Computed values

ordered Sr<sub>0.9375</sub>Ca<sub>0.0625</sub>Sc<sub>2</sub>O<sub>4</sub> (Fmm2, #42) / HSE06 / theoretical energy band gap 4.5 eV
MgAg2Zn (Fm-3m), (110) surface / r2SCAN / r2SCAN molecular adsorption energy of H<sub>2</sub>O -0.72 eV
eta-manganese(II) nitride (I4/mmm, #139) / r2SCAN / G 93 GPa / Young's modulus 229 GPa
two-layer pseudowollastonite (CaSiO3) (C2/c) / HSE06 / theoretical energy band gap 6.5 eV
Zr2O (P312) / r2SCAN / surface energy γ of the lowest-energy face in its most stable termination 1.27 J/m^2 / work function of the most stable termination of the lowest-energy surface 4.00 eV
K2SbF5 (Cmcm), (010) surface / r2SCAN / surface energy 0.1 J/m^2
TmAuMo<sub>2</sub>O<sub>8</sub> (Pmmn, #59) / HSE06 / volume per atom 18 Å^3/atom
Ti<sub>2</sub>IrGa<sub>3</sub> (P6<sub>3</sub>/mmc, #194) / r2SCAN / bulk modulus 142 GPa
Zr<sub>3</sub>Ru<sub>3</sub>Ge<sub>2</sub>B (P-62m, #189), (10-12) face / r2SCAN / work function φ 3.8 eV
Al<sub>7</sub>BN<sub>8</sub> (Cm, #8), interstitial Mg atom / the study of a defect (r2SCAN, against HSE06's band edges) / energy of formation of the defect with the Fermi energy at the gap centre, in the growth limit that favours it 2.40 eV / formation energy of the interstitial with the Fermi level at midgap, referenced to the pure element 2.40 eV
K3AgSn3Se8 (P4/nbm) / HSE06 / theoretical direct band gap 2.08 eV / bandgap calculated with spin–orbit coupling (SOC) 1.97 eV [expt.: band gap 1.8 eV]
Ru<sub>11</sub>IrO<sub>48</sub> (C2, #5) / r2SCAN+rVV10 (remark: the magnetic order is undecided) / total magnetic moment per atom 0.0 μB/atom